Computed values

B19 AuTi martensite, +1% (001) biaxial strain | r2SCAN+rVV10 | Fermi velocity averaged over the Fermi surface 3.639 10⁵ m/s | electron spin polarization in an energy window around E<sub>F</sub> 11.61 % | largest local magnetic moment (spin contribution) 0.985 μB | elastic strain energy 2.476 meV per atom | average in-plane normal stress (+ tensile, − compressive) 2.212 GPa [measured: unstrained AuTi (orthorhombic Pmma): ordered moment = 0.15 μB (for Ti, neutron diffraction)]
L12 Ni3Pd (Pm-3m) | GGA-PBEsol (remark: doubtful) | Fermi velocity averaged over the Fermi surface 2.371 10⁵ m/s
rhombohedral TaS<sub>2</sub> (R-3m) | HSE06+D3(BJ) | Fermi velocity averaged over the Fermi surface 6.811 10⁵ m/s
tetragonal Pd<sub>2</sub>TiCa (P4/mmm) | MS2 (remark: doubtful) | Fermi velocity averaged over the Fermi surface 3.446 10⁵ m/s